As measured, unstrained SnO2 (P42/mnm) has a volume of 11.91 Å³/atom (diffraction).
Q: What does SevenNet-l3i5 (machine-learned potential) give for rutile SnO2 (P4_2/mnm) (-0.75% [100] uniaxial strain)?
A: The volume is 12.6 Å³ per atom.

Q: What does PET-OMat-S (machine-learned potential) give for Sr2ZrTiO6 (Fm-3m)?
A: The volume is 13.3 Å³ per atom.

Task: estimate the vdW-DF-cx result for W2NbVS8 (Pmm2).
Answer: volume 17.8 Å³ per atom

Task: estimate the GFN1-xTB (tight binding) result for ZrPtSe4 (P2/m) (under 0.5 GPa pressure) (remark: doubtful: it relaxed to a cell whose proportions differ from the given one's by over 8%).
Answer: volume 21.4 Å³ per atom

Task: estimate the PET-MAD-S 1.6 (machine-learned potential) result for CuGaCd (Pmmm) (-0.75% (001) biaxial strain).
Answer: volume 17.7 Å³ per atom

Q: What does PET-MAD-S 1.6+D3(BJ) (machine-learned potential) give for ZrNF (F-43m)?
A: The volume is 11.4 Å³ per atom.

Q: What does GGA-PBEsol give for ordered Ta0.5Nb0.5O2 (Cmmm) (under 3 GPa pressure)?
A: The volume is 11.5 Å³ per atom.

In the lab, TiO2 (P42/mnm) shows a volume of 10.41 Å³/atom (diffraction).
Q: What does GGA-PBEsol give for TiO2 (P6_222)?
A: The volume is 19.7 Å³ per atom.